First-principles data

When Al2O3 (R-3c) is measured, the formation enthalpy is -1669.8 kJ/mol (α, 298 K) and the cohesive energy is 731 kcal/mol, or 6.34 eV per atom (corundum). Within the RPA on formation and cohesion (on r2SCAN's orbitals), sapphire (Al2O3) is found to have a RPA energy of formation ΔEf of -3.41 eV per atom and a RPA cohesive energy of 6.17 eV per atom.
In experiments on ZrAl3 (I4/mmm), the formation enthalpy is -0.5348 eV/atom (D023 tetragonal (tI16), 298 K, solution calorimetry in liquid Al). Within the RPA on formation and cohesion (on r2SCAN's orbitals), D023 ZrAl3 (I4/mmm) (remark: from hcp Zr) is found to have a RPA energy of formation ΔEf of -0.52 eV per atom.